First-principles data

Crystal, Symmetry, Case, observed, Theory, Remark, Result
tetragonal Sc2InN3, "P4/mmm, #123", [001] axis strained uniaxially by +4.5%, -, DFT-r2SCAN, -, theoretical smallest direct gap 0.761 eV
cubic Pd2SiO4, "Fd-3m, #227", -, -, DFT-PBEsol, -, average DOS within approximately ±0.4 eV of the Fermi level 1.032 states/eV per atom
monoclinic ordered Sn0.5Ge0.5, "Cm, #8", -1% isotropic strain within the (001) plane, -, DFT-PBE, -, lattice parameter along the a axis 6.113 Å; unit-cell parameter b 5.560 Å; c-axis lattice parameter 11.19 Å; theoretical density 6.682 g/cm3; average nearest-neighbour interatomic distance 2.763 Å; minimum distance from Ge to its nearest neighbors 2.687 Å
rhombohedral ordered Al1.5Ga0.5O3, "R3, #146", -1% isotropic strain within the (0001) plane, "Al1.5Ga0.5O3 (alloy, R-3c): band gap 7.88 eV (film, XPS energy-loss onset)", HSE06@PBE, -, theoretical band gap E_g 6.9 eV
orthorhombic PbTiO3, "Amm2, #38", -, "PbTiO3 (P4mm): volume 12.62 Å³/atom (298 K, diffraction)", MACE-MPA-0 (machine-learned potential), -, V/N 13 Å³/atom
monoclinic WGeSi, "C2/m, #12", -, -, DFT-r2SCAN, -, lattice parameter along the a axis 12.66 Å; unit-cell parameter b 3.270 Å; c-axis lattice parameter 8.632 Å; theoretical density 11.06 g/cm3; average nearest-neighbour interatomic distance 2.610 Å; angle between the a and c axes of the conventional cell 106.9 deg
tetragonal ScCu2, "I4/mmm, #139", -, -, PET-OMat-S (machine-learned potential), -, V/N 15 Å³/atom
orthorhombic VNbN2, "Pmm2, #25", -, -, WC, -, average DOS within approximately ±0.2 eV of the Fermi level 0.135 states/eV per atom
cubic TiO2, "Fm-3m, #225", at 6 GPa, "TiO2 (phase not stated) at ambient pressure: refractive index 2.71, size of the birefringence 0.287 (single crystal); TiO2 (rutile, P42/mnm) at ambient pressure: electronic permittivity 7", DFT-r2SCAN, -, lowest optical phonon frequency at Γ (imaginary shown as negative) 119.0 1/cm; direction-averaged optical dielectric constant 8.729; long-wavelength index of refraction (isotropic average) 2.954; birefringence (n_e − n_o) 0.000
AuCu4Al5, C2/m, -, -, DFT-r2SCAN, -, average DOS within approximately ±0.2 eV of the Fermi level 0.202 states/eV per atom
SnGe3, P-4m2, -, -, optB88-vdW, -, V/N 27 Å³/atom
Re2S4Cl5, P1, -, -, r2SCAN+rVV10, -, net magnetic moment μ 0.1 μ_B/atom
Au3TaS2Te2, Cmm2, -0.8% biaxial strain in the (010) plane, -, DFT (LDA), -, V/N 26 Å³/atom
monoclinic TaNbO5, "P2/m, #10", applied [010]–[100] shear of +3.38%, -, DFT-PBEsol, "doubtful: the cells may differ in a second way, such as a distortion that only some of them made, so their differences needn't come from the stated change", theoretical band gap E_g 2.0 eV
ZrTiNb2N4, C2/m, "+2% uniaxial strain along [100], other dimensions held", -, DFT-PBE, -, "average DOS within approximately ±0.2 eV of the Fermi level 0.370 states/eV per atom; ΔE vs. the undeformed cell 5.830 meV/atom; σ (uniaxial, tension positive) 8.570 GPa"
hexagonal AuZn3, "P-6m2, #187", -, -, MACE-MPA-0 (machine-learned potential), -, lowest optical phonon frequency at Γ (imaginary shown as negative) 55.20 1/cm
tetragonal ordered Sc0.25Ga0.25Al0.5N, "P-42m, #111", "+1.6% biaxial strain parallel to (001), zero out-of-plane strain", -, PET-MAD-S 1.6 (machine-learned potential), -, ΔE vs. the undeformed cell 7.113 meV/atom; average of the two in-plane principal stresses (tension taken as positive) 5.940 GPa
In2GaAlO6, R3, +0.75% biaxial strain in the (11-20) plane, -, DFT-PBEsol, -, V/N 11 Å³/atom
cubic Mn9Zn7Sb8, "Fm-3m, #225", -, -, DFT-PBE, -, lattice parameter along the a axis 11.95 Å
zinc-blende AlAs, "F-43m, #216", -, "band gap 2.16 eV (cubic, indirect)", DFT-r2SCAN, -, theoretical band gap E_g 1.8 eV
MoReS3Se, -, sheet, -, DFT-PBE, -, average DOS within approximately ±0.2 eV of the Fermi level 0.554 states/eV per atom
Ta3AlC2 MAX phase, -, -, "volume 13.18 Å³/atom (293 K, diffraction)", PET-OMAD-S (machine-learned potential), -, V/N 13 Å³/atom
14H-SiC, -, -, "a = 3.08, c = 35.277 Å (diffraction); SiC (mixed 4H and 6H, P63mc): density 3.21 g/cm³ (ceramic, sintered with 1.5 wt% C added, about 0.6 wt% O in powder)", DFT-PBE, -, lattice parameter along the a axis 3.100 Å; c-axis lattice parameter 35.49 Å; theoretical density 3.156 g/cm3; average nearest-neighbour interatomic distance 1.898 Å; minimum distance from C to its nearest neighbors 1.897 Å; maximum distance from C to its first-shell neighbors 1.906 Å
monoclinic ordered Hf0.25Ti0.75O2, "P2/m, #10", "+2.4% biaxial strain parallel to (001), zero out-of-plane strain", -, GFN1-xTB (tight binding), -, ΔE vs. the undeformed cell 10.98 meV/atom; average of the two in-plane principal stresses (tension taken as positive) 7.082 GPa
rhombohedral ScBiSe2Te, "R3m, #160", -, -, r2SCAN+rVV10, -, theoretical band gap E_g 0.9 eV
TiVO4, Pmmm, -1% biaxial strain in the (001) plane, -, DFT-PBE, -, V/N 10 Å³/atom
orthorhombic ordered Ga0.5Al0.5P, "Pmc21, #26", -, -, DFT (LDA), -, V/N 20 Å³/atom
orthorhombic NiCr3C4, "Pmmm, #47", -, -, PET-OMat-S (machine-learned potential), without LO-TO splitting, highest optical phonon frequency at Γ 695 1/cm
Cs5NaSe3, P-62m, -, -, HSE06@PBE, -, theoretical smallest direct gap 2.067 eV
BiTaSe4, Cm, -, -, DFT-r2SCAN, -, average DOS within approximately ±0.2 eV of the Fermi level 0.292 states/eV per atom
trigonal TiSSe, "P-3m1, #164", [1-100] axis strained uniaxially by -2%, -, GFN1-xTB (tight binding), doubtful: it relaxed to a cell whose proportions differ from the given one's by over 8%, theoretical band gap E_g 0.0 eV
orthorhombic Sr3ZrHfTiO9, "Amm2, #38", +0.75% isotropic strain within the (100) plane, -, PET-OMAD-S (machine-learned potential), -, V/N 13 Å³/atom